crystal  symmetry  system  method  remark  result  experiment
La4PO4Cl  C2/m  -  SevenNet-0 (machine-learned potential)  -  bulk modulus 49 GPa  -
SnC (tin monocarbide)  P63mc  -3% axial strain in the [1-100] direction  WC  -  volume 16.1 Å³ per atom  -
cubic strontium titanium trioxide  -  -  DFT (PBE)  -  lowest optical phonon at the zone centre (negative if imaginary) -135.1 cm⁻¹; mean electronic relative permittivity 6.355  electronic permittivity 6.1 (refractive index squared)
pyrophanite (manganese metatitanate)  R-3  -  SCAN  -  hole mass (harmonic mean over directions) 2.558 m_e; largest spin moment on one atom 4.405 μB  ordered moment 4.55 μB (trigonal, for Mn, 4.2 K)
PbCdS2  P3m1  constrained to the PbCdSe2 lattice  DFT (PBEsol)  -  mean electron effective mass 0.32 electron masses  -
PdSe2 (palladium diselenide)  Pa-3  -  rVV10  -  lattice constant a 6.336 Å; density 6.903 g/cm³; mean distance to the nearest neighbour 2.527 Å  PdSe2 (distorted pyrite-type orthorhombic, Pbca): density 6.77 g/cm³
Ga3AlIn2N6  P31m  +1.5% uniaxial strain along [1-100]  PET-OMat-S+D3(BJ) (machine-learned potential)  -  energy relative to the unstrained cell 2.059 meV/atom; uniaxial stress, positive in tension 3.399 GPa  -
ZrPt2Se6  P-3m1  uniaxial strain ∥ [1-100]: +2%, transverse dimensions constant  PBE+D3(BJ)  -  mean distance to the nearest neighbour 2.580 Å; shortest distance from Se to its first shell of neighbours 2.519 Å; longest distance from Se to its first shell of neighbours 2.712 Å  -
W4Ag3  Fmm2  -  SevenNet-l3i5 (machine-learned potential)  without LO-TO splitting  highest zone-center phonon frequency 211 cm⁻¹  -
tetragonal zirconium(IV) oxide  -  (001) in-plane biaxial strain of -2.4%  DFT (PBE)  -  lowest optical phonon at the zone centre (negative if imaginary) 115.0 cm⁻¹  -
Sr2CaCl6  I4/mmm  -  PET-MAD-S 1.6 (machine-learned potential)  -  volume 29.1 Å³ per atom  -
VSnS3Se  P3m1  under +1.2% shear between [11-20] and [1-100]  PBE+D3(BJ)  -  spin polarisation near the Fermi level 87.83 %; largest spin moment on one atom 1.150 μB; energy relative to the unstrained cell 0.420 meV/atom; shear stress 0.529 GPa  -
Ti2PtPdSi4  Pm  pressurized to 10 GPa  MACE-MPA-0 (machine-learned potential)  -  volume 13.7 Å³ per atom  -
BiVC2  P63mc  (0001) in-plane biaxial strain of +2.4%  r2SCAN+rVV10  -  calculated band gap 0.00 eV  -
β-dimolybdenum nitride  -  (001) in-plane biaxial strain of +2%  DFT (PBEsol)  -  density of states within about 0.2 eV of the Fermi level 0.680 states/eV per atom; energy relative to the unstrained cell 14.10 meV/atom; mean in-plane stress, positive in tension 9.597 GPa  -
Ge5S3Se7  P3m1  -  optB88-vdW  -  formation energy -0.16 eV per atom  -
W3Re7  P3m1  -  r2SCAN meta-GGA  -  density of states within about 0.2 eV of the Fermi level 0.869 states/eV per atom  -
Li2Ga2SiGe3O12  P1  constrained to the Li2Al2SiGe3O12 lattice  RPBE  doubtful  hole mass (harmonic mean over directions) 4.018 m_e  -
Eu2InAl3  R-3m  -  WC  doubtful  density of states within about 0.2 eV of the Fermi level 0.575 states/eV per atom; spin polarisation near the Fermi level 2.93 %  -
EuBi2Al2O7  R32  -  PBE+U  -  largest spin moment on one atom 6.720 μB  -
PdNi3Ge2Si2  Pm  -  DFT (PBEsol)  -  lattice constant a 5.336 Å; lattice constant b 3.408 Å; lattice constant c 5.814 Å; density 7.601 g/cm³; mean distance to the nearest neighbour 2.325 Å; β of the conventional cell 90.44 °  -
HfTaMoC3  P-3m1  at 10 GPa  DFT (PBEsol)  -  calculated band gap 0.00 eV  -
NbSSe  P-6m2  -  PBE+D3(BJ)  -  lattice constant a 3.358 Å; lattice constant c 23.74 Å; density 5.842 g/cm³; mean distance to the nearest neighbour 2.527 Å; shortest distance from Se to its first shell of neighbours 2.580 Å; longest distance from Se to its first shell of neighbours 2.581 Å  -
wurtzite magnesium monoxide  P63mc  (11-20) in-plane biaxial strain of -1.5%  DFT (PBEsol)  -  lowest optical phonon at the zone centre (negative if imaginary) 194.4 cm⁻¹  -
gamma-pentatantalum trisilicide  -  (0001) in-plane biaxial strain of +1%  PET-OMAD-S (machine-learned potential)  -  energy relative to the unstrained cell 4.218 meV/atom; mean in-plane stress, positive in tension 4.248 GPa  -
tetragonal SrSnO3  I4/mcm  -1.5% biaxial strain in the (100) plane  rigid-ion Morse (force field)  -  energy relative to the unstrained cell 5.977 meV/atom; mean in-plane stress, positive in tension -4.883 GPa  -
Sc2InAlN4  P2/m  +2.25% axial strain in the [001] direction  DFT-LDA  -  hole mass (harmonic mean over directions) 0.700 m_e  -
wurtzite GaN  P63mc  -  MACE-MPA-0 (machine-learned potential)  -  elastic constant C44 83.61 GPa; Poisson's ratio (Hill average) 0.230; Vickers hardness (empirical estimate) 15.41 GPa; longitudinal speed of sound in a polycrystal 6.994 km/s; transverse speed of sound in a polycrystal 4.139 km/s; elastic Debye temperature 601.7 K  C44 105 GPa (single crystal, 300 K), Poisson's ratio 0.23 (wurtzite), microindentation hardness 10.2 GPa (wurtzite), longitudinal speed of sound 7.8 km/s (from the single-crystal elastic constants), transverse speed of sound 4.444 km/s (single crystal, average of measured single-crystal elastic constants), Debye temperature 600 K (wurtzite)
CdZnSSe  P3m1  (0001) in-plane biaxial strain of -0.75%  PBEsol+D3  -  calculated smallest direct gap 0.649 eV  Cd0.5Zn0.5S0.5Se0.5 (wurtzite, P63mc): band gap 2.43 eV (film, 300 K, optical transmission)
FeB-type TiSi  Pnma  +1% uniaxial strain along [001]  DFT (PBE)  -  density of states within about 0.2 eV of the Fermi level 0.319 states/eV per atom  -
InGa2As3  P63mc  constrained to the InGa2Sb3 lattice  DFT (PBE)  -  bulk modulus 15 GPa  -
Ti4CrC5  R-3m  -1.5% biaxial (0001) strain at constant perpendicular cell length  DFT (PBEsol)  -  calculated band gap 0.00 eV  -